First-principles data

* CdI2-type germanium(II) iodide: vdW-DF2 calculated smallest direct gap 1.98 eV [experiment: band gap 2.59 eV (optical measurement)]
* zincochromite (zinc chromite): revPBE+D3 cell length a 8.340 Å [experiment: a = 8.327 Å (spinel, X-ray diffraction)]
* σ-Ta2Al (P42/mnm): PBE+D3 cell length a 9.842 Å, unit-cell parameter c 5.164 Å [experiment: a = 9.828, c = 5.232 Å (Nb2Al type)]
* intermetallic Co2Al5 (P6_3/mmc): PBE+D3 volume 13 Å3/atom [experiment: volume 13.67 Å³/atom (diffraction)]
* NdFeO3 (Pnma): AM05 (remark: in its own antiferromagnetic order; 4f moments left out) net magnetization 0.0 μB/atom
* FeCr2O4 (Fd-3m): r2SCANh calculated smallest direct gap 2.24 eV [experiment: FeCr2O4 (Fddd): band gap 2.5 eV (single crystal, 10 K, optical conductivity onset from reflectivity)]
* CoSb3 (Im-3): HSE06+D3 calculated smallest direct gap 0.97 eV [experiment: band gap 0.23 eV (skutterudite)]
* α-samarium metal (R-3m): MS2 volume 32 Å3/atom [experiment: volume 33.12 Å³/atom (diffraction)]
* intermetallic YAu3 (Pmmn): PET-OMATPES (a learned potential that was trained on r2SCAN), at its own relaxed structure and not DFT's E_f -0.8 eV per atom
* rutile manganous fluoride (P4_2/mnm): DFT (LDA) sound velocity, longitudinal 5.85 km s⁻¹, transverse sound velocity 2.54 km s⁻¹, TD 358 K [experiment: longitudinal speed of sound 5.779 km/s (rutile, 300 K, Hill average of single-crystal constants, pulse ultrasonic), transverse speed of sound 2.76 km/s (rutile, polycrystal), Debye temperature 393 K (from elastic constants)]
* Ba2HgS5 (barium mercury sulfide) (Pnma): rVV10 calculated smallest direct gap 1.48 eV
* β-cesium sulphate: optB86b-vdW volume 20 Å3/atom [experiment: volume 20.00 Å³/atom (diffraction)]
* C40 vanadium disilicide: revTPSS E_f -0.6 eV per atom [experiment: formation enthalpy -125.6 kJ/mol (hexagonal)]
* K3NaSn3Se8 (potassium sodium tin selenide) (P4/nbm): HSEsol calculated smallest direct gap 2.44 eV
* Pb2V2O5(SeO3)2 (P-1), on the r2SCAN structure: LC-ωPBE calculated energy band gap 8.9 eV [experiment: Pb2V2O5(SeO3)2 (triclinic): band gap 2.39 eV]
* rutile FeF2 (P42/mnm): BLYP volume 13 Å3/atom [experiment: volume 12.16 Å³/atom (diffraction)]